First-principles data

Task: estimate the PBE+D3(BJ) result for zincblende Sn$_{0.5}$Ge$_{0.5}$ (remark: doubtful).
Answer: density of states N(E) averaged over approximately E$_{F}$ ± 0.2 eV 0.028 states/eV per atom

Q: What does LDA give for face-centered cubic cobalt metal?
A: The density of states N(E) averaged over approximately E$_{F}$ ± 0.2 eV is 1.365 states/eV per atom, the avg. Fermi velocity v$_{F}$ is 3.281 10⁵ m/s, the spin polarisation in the vicinity of the Fermi level is -41.14 %, the G$_{H}$ is 125.4 GPa, the VRH-averaged elastic modulus E is 323.4 GPa and the C$_{11}$ is 354.8 GPa.
Experimentally, it has a Young's modulus of 199.7 GPa (β (fcc), 298 K) and a C11 of 225 GPa (298 K). Experimentally, Co (P63/mmc) has a shear modulus of 80 GPa (298 K).

Q: What does PBE give for intermetallic Ba$_{3}$Hf$_{3}$Al$_{2}$ in P$\bar{4}$m2, No. 115?
A: The density of states N(E) averaged over approximately E$_{F}$ ± 0.2 eV is 1.230 states/eV per atom.

Q: What does PBE give for cesium silver bismuth antimonide (Cs$_{2}$AgBiSb$_{2}$) in P$\bar{4}$m2, No. 115?
A: The density of states N(E) averaged over approximately E$_{F}$ ± 0.2 eV is 0.192 states/eV per atom.

Q: What does PBEsol give for trilithium antimonide in P4/mmm, No. 123?
A: The density of states N(E) averaged over approximately E$_{F}$ ± 0.2 eV is 0.463 states/eV per atom and the avg. Fermi velocity v$_{F}$ is 5.510 10⁵ m/s.

Q: What does PBE give for chromium tantalum carbide (CrTaC$_{2}$) in P4/mmm, No. 123?
A: The density of states N(E) averaged over approximately E$_{F}$ ± 0.2 eV is 0.501 states/eV per atom, the avg. Fermi velocity v$_{F}$ is 3.394 10⁵ m/s, the spin polarisation in the vicinity of the Fermi level is 44.37 %, the G$_{H}$ is 183.3 GPa, the VRH-averaged elastic modulus E is 448.6 GPa and the C$_{11}$ is 532.8 GPa.

Q: What does LDA give for ordered Ge$_{0.2}$Si$_{0.8}$C in R3m, No. 160 (3 GPa)?
A: The density of states N(E) averaged over approximately E$_{F}$ ± 0.2 eV is 0.160 states/eV per atom.

Q: What does PBEsol give for intermetallic RuCo$_{2}$Cu in Cm, No. 8?
A: The density of states N(E) averaged over approximately E$_{F}$ ± 0.2 eV is 1.255 states/eV per atom, the avg. Fermi velocity v$_{F}$ is 2.345 10⁵ m/s, the spin polarisation in the vicinity of the Fermi level is -29.40 % and the maximum local spin moment is 1.620 Bohr magnetons.